Computed values

| formula | space group | method | result | measured |
|---|---|---|---|---|
| Ba2B6O9(OH)4 | P21 | MS2 | lattice constant a 6.840 Å; lattice constant b 8.711 Å; lattice constant c 8.493 Å; cell angle β 100.72 degrees | - |
| zinc-blende gallium antimonide | - | DFT-PBEsol | lattice constant a 6.113 Å | a = 6.095 Å (zincblende, 77 K) |
| stannite copper zinc germanium selenide | I-42m, no. 121 | vdW-DF3-opt2 | lattice constant a 5.609 Å; lattice constant c 11.231 Å | a = 5.61 Å (reported as stannite, Cu/Zn disorder likely, X-ray diffraction) |
| EuTiO3 | Pm-3m | r²SCANh | lattice constant a 3.891 Å | a = 3.905 Å (cubic perovskite, 300 K, synchrotron powder x-ray diffraction) |
| calcium pyrotantalate | C2, no. 5 | DFT-HSE06 | lattice constant a 12.724 Å; lattice constant b 7.387 Å; lattice constant c 42.522 Å; cell angle β 95.71 degrees | - |
| m-lanthanum vanadate | - | DFT-PBE | lattice constant a 6.761 Å; lattice constant b 7.343 Å; lattice constant c 8.454 Å; cell angle β 125.49 degrees | b = 7.276, c = 6.717 Å (monoclinic monazite, 300 K, P21/n setting, powder XRD, on the paper's own axes) |
| C15 TaCo2 | - | DFT-r2SCAN | lattice constant a 6.754 Å | a = 6.761 Å (C15, 298 K) |
| beryllium hexaaluminate | P21/c, no. 14 | LAK | lattice constant a 8.947 Å; lattice constant b 13.858 Å; lattice constant c 9.580 Å; cell angle β 90.02 degrees | - |
| rock-salt ytterbium monosulfide | - | DFT-r2SCAN | lattice constant a 5.558 Å | a = 5.694 Å |
| cubic perovskite STO | - | DFT-PBEsol | lattice constant a 3.891 Å | a = 3.905 Å (perovskite, 298 K) |
| niggliite (PtSn) | - | DFT-PBEsol | lattice constant a 4.123 Å; lattice constant c 5.438 Å | a = 4.103, c = 5.428 Å (NiAs type) |
| CsCl-type ZrIr | - | vdW-DF3-opt2 | lattice constant a 3.285 Å | a = 3.318 Å (B2) |
| α-ThSi2-type LaSi2 | I41/amd | DFT-PBE | lattice constant a 4.337 Å; lattice constant c 13.880 Å | a = 4.281, c = 13.75 Å (diffraction) |
| antifluorite rubidium monoxide | - | optB88-vdW | lattice constant a 6.753 Å | a = 6.74 Å (fluorite, X-ray diffraction) |
| K2CuGa3Se6 | C2/c, no. 15 | optB86b-vdW | lattice constant a 11.061 Å; lattice constant b 11.080 Å; lattice constant c 20.799 Å; cell angle β 97.70 degrees | - |
| hexagonal Sc3In | P63/mmc, no. 194 | revPBE | lattice constant a 6.476 Å; lattice constant c 5.265 Å | a = 6.42, c = 5.18 Å (X-ray diffraction) |